Calculated properties

Within HSE06 hybrid DFT, B1 HK is found to have a calculated minimum direct band gap of 4.50 eV.
rucklidgeite (PbBi2Te4) (space group R-3m) was studied in HSE06 hybrid DFT, where its calculated minimum direct band gap equals 0.78 eV.
Within HSE06 hybrid DFT, orthorhombic InNaP2Se6 (space group Fdd2, #43) is found to have a calculated minimum direct band gap of 2.60 eV.
Within HSE06 hybrid DFT, tetragonal AsOTmZn (space group P4/nmm, #129) (remark: 4f levels left out) is found to have a calculated minimum direct band gap of 1.76 eV and a calculated E_g (with SOC) of 1.64 eV.
Within HSE06 hybrid DFT, triclinic ordered CuIn0.5Ga0.5Te0.5S1.5 (space group P1, #1) is found to have a calculated minimum direct band gap of 1.39 eV.
Within PBE0, rhombohedral AsInO3 (space group R3m, #160) is found to have a calculated minimum direct band gap of 5.73 eV, a calculated E_g (with SOC) of 4.98 eV, a mass density of 5.07 g/cm³ and an energy above the lowest-energy combination of other phases of 33 meV per atom.
Within HSEsol, monoclinic Ba3Mo2O9 (space group C2/c, #15) is found to have a calculated minimum direct band gap of 3.97 eV, a calculated E_g (with SOC) of 3.97 eV, a mass density of 6.41 g/cm³ and an energy above the lowest-energy combination of other phases of 9 meV per atom.
Within HSE06 hybrid DFT, SrSnGeO5 (space group C2/c) is found to have a calculated minimum direct band gap of 4.42 eV, a calculated E_g (with SOC) of 4.35 eV, a mass density of 5.49 g/cm³ and an energy above the lowest-energy combination of other phases of -17 meV per atom.
Within HSE06 hybrid DFT, orthorhombic O4SnV (space group Cmmm, #65) is found to have a calculated minimum direct band gap of 2.90 eV, a mass density of 5.98 g/cm³ and an energy above the lowest-energy combination of other phases of 34 meV per atom.
Within HSE06 hybrid DFT, WO3 (space group P21/c) is found to have a calculated minimum direct band gap of 3.11 eV. As measured, WO3 (monoclinic, P21/c) has a band gap of 2.8 eV.
Within HSE06 hybrid DFT, NaPTeO5 (space group P-1) is found to have a calculated minimum direct band gap of 5.19 eV. As measured, NaPTeO5 (P-1) has a band gap of 3.83 eV (powder, 298 K, UV-vis-NIR diffuse reflectance).
orthorhombic AsLiSr (space group Pnma, #62) was studied in HSE06 hybrid DFT, where its calculated minimum direct band gap equals 1.68 eV and its calculated E_g (with SOC) equals 1.61 eV.
Within HSE06 hybrid DFT, V4O7 (space group P-1) is found to have a calculated minimum direct band gap of 0.94 eV. Experimentally, it has a band gap of 0.15 eV.
K2PdC2 (space group P-3m1) was studied in HSE06 hybrid DFT, where its calculated minimum direct band gap equals 2.31 eV, its calculated E_g (with SOC) equals 2.21 eV, its mass density equals 2.86 g/cm³ and its energy above the lowest-energy combination of other phases equals -5 meV per atom. In experiments on K2PdC2 (P-3m1), the smallest direct gap is 2.55 eV (powder, diffuse reflectance) and the optical gap is 2.55 eV (at the absorption edge's inflection point, at an unstated temperature, by diffuse reflectance, on a powder).
Within HSE06 hybrid DFT, calcite BLuO3 (space group R-3c, #167) is found to have a calculated minimum direct band gap of 7.30 eV and a calculated E_g (with SOC) of 6.94 eV.
Within HSE06 hybrid DFT, Mg2GaPN4 (space group Pc) is found to have a calculated minimum direct band gap of 5.18 eV.
tetragonal CaHgP4Si2 (space group I-4, #82) was studied in r²SCANh, where its calculated minimum direct band gap equals 1.25 eV, its calculated E_g (with SOC) equals 1.26 eV, its mass density equals 3.96 g/cm³ and its energy above the lowest-energy combination of other phases equals 88 meV per atom.
orthorhombic perovskite O3PrRu was studied in HSE06 hybrid DFT (remark: 4f levels left out), where its calculated minimum direct band gap equals 1.74 eV.
Within HSE06 hybrid DFT, hexagonal BiCa3N (space group P6_3/mmc, #194) is found to have a calculated minimum direct band gap of 1.25 eV.
Li2TiTeO6 (space group P2/c) was studied in HSE06 hybrid DFT, where its calculated minimum direct band gap equals 4.14 eV, its calculated E_g (with SOC) equals 4.14 eV, its mass density equals 4.53 g/cm³ and its energy above the lowest-energy combination of other phases equals 30 meV per atom. In the lab, Li2TiTeO6 (Pnn2) shows a band gap of 3.67 eV.
cubic ordered Cd0.75Zn0.25S (space group P-43m, #215) was studied in HSEsol, where its calculated minimum direct band gap equals 2.26 eV, its calculated E_g (with SOC) equals 2.24 eV, its mass density equals 4.76 g/cm³ and its energy above the lowest-energy combination of other phases equals 12 meV per atom.
cubic BaMgO6SrW (space group F-43m, #216) was studied in HSE06 hybrid DFT, where its calculated minimum direct band gap equals 4.48 eV, its calculated E_g (with SOC) equals 4.39 eV, its mass density equals 6.84 g/cm³ and its energy above the lowest-energy combination of other phases equals 10 meV per atom.
Within r²SCANh, ErBiO3 (space group R3c) (remark: 4f levels left out) is found to have a calculated minimum direct band gap of 4.53 eV and a calculated E_g (with SOC) of 3.97 eV.
Within r2SCAN meta-GGA, orthorhombic Ga6O11Sr2 (space group Pnnm, #58) is found to have a calculated minimum direct band gap of 3.50 eV and a calculated E_g (with SOC) of 3.46 eV.